Computed values

| Formula | Symmetry | System | Functional | Volume [Å³/atom] | measured |
|---|---|---|---|---|---|
| GaAuBi₂ | R3m | - | vdW-DF | 36.5 | - |
| CdPt₅Sb | P4/mmm | - | PBEsol | 17.1 | - |
| NaSr₂AcSe₄ | P2/m | - | HSE06 | 30.7 | - |
| Ruddlesden–Popper Sr₃Ti₂O₇ | I4/mmm | - | LDA | 12.4 | volume = 12.92 Å³/atom (diffraction) |
| Hf₃Pt₂SSe₉ | P3m1 | -0.5% [1-100] uniaxial strain | rVV10 | 24.2 | - |
| Ba₂Au₄ZnGaIn₂ | C222 | +1% equibiaxial strain in (001) | r2SCAN+SOC | 24.6 | - |
| HgZnPb2Bi4 | I-4 | - | HSE12s | 38.0 | - |
| TaNbGe₃As | Cm | - | r2SCAN | 17.8 | - |